{"compound": "Co2 Si6 Zr1", "space_group": "Immm", "method": "SevenNet-l3i5 (machine-learned potential)", "bulk modulus [GPa]": 150}
{"compound": "Sc2TaNbN4", "space_group": "P-6m2", "system": "P-6m2 order with 20% unlike pairs", "method": "PET-OMAD-S (machine-learned potential)", "bulk modulus [GPa]": 251}
{"compound": "Be1 S2 Zn1", "space_group": "I-42d", "method": "DFT-PBE", "bulk modulus [GPa]": 80}
{"compound": "Y1 Zn2", "space_group": "Fd-3m", "system": "on the lattice of HfZn2", "method": "DFT-r2SCAN", "bulk modulus [GPa]": 141}
{"compound": "2H-gallium(III) arsenide", "experiment": "GaAs (F-43m): bulk modulus = 74.66 GPa (298 K, isothermal)", "method": "DFT-r2SCAN", "bulk modulus [GPa]": 72}
{"compound": "ordered Si0.5Ge0.5", "space_group": "Pmma", "method": "GFN1-xTB (tight binding)", "bulk modulus [GPa]": 77}
{"compound": "Ag1 Cu1 Ru1", "space_group": "I4mm", "method": "PET-OMAD-S (machine-learned potential)", "bulk modulus [GPa]": 180}
{"compound": "NbS2", "space_group": "P-3m1", "system": "on the lattice of PtS2", "experiment": "unstrained NbS2 (phase not stated): bulk modulus = 57 GPa", "method": "vdW-DF-cx", "bulk modulus [GPa]": 104}
{"compound": "Ag2 Al1 Mg1", "space_group": "Fm-3m", "method": "PET-OMat-S (machine-learned potential)", "bulk modulus [GPa]": 78}
{"compound": "Al5 Cu4 Pt1", "space_group": "C2/m", "method": "PET-OMat-S (machine-learned potential)", "bulk modulus [GPa]": 119}
{"compound": "bismuth orthovanadate", "space_group": "Cmmm", "experiment": "BiVO4 (C2/c): bulk modulus = 150 GPa", "method": "PET-OMat-S (machine-learned potential)", "bulk modulus [GPa]": 147}
{"compound": "boron monophosphide", "space_group": "P63/mmc", "experiment": "BP (F-43m): bulk modulus = 172 GPa", "method": "optB88-vdW", "bulk modulus [GPa]": 71}